BN [R3m] was studied in DD-r²SCANH, where its DD-r²SCANH direct–fundamental gap difference E$_{g}$,dir − E$_{g}$ equals 2.29 eV.

Experimentally, CsCuO2 (Cmcm) has a volume of 21.59 Å³/atom (diffraction). Within r²SCAN+U, CsCuO$_{2}$ [C2/c] is found to have a V/N of 22.0 Å^3/atom.

Within G0W0 with the Bethe-Salpeter equation (from r²SCAN), Cs2NaGaH6 [Fm-3m] (remark: estimated for the indirect exciton, with the direct one at 3.21 eV) is found to have a computed optical band gap (G0W0-BSE) of 2.75 eV.

In2Si2O7 [C2/m] (gap: HSE06, wavelength: 589, thickness: 500) was studied in r²SCAN with independent particles and HSE06's gap, at long wavelengths, where its static refractive index in the independent-particle approximation equals 1.74 and its independent-particle birefringence Δn in the long-wavelength limit equals 0.064.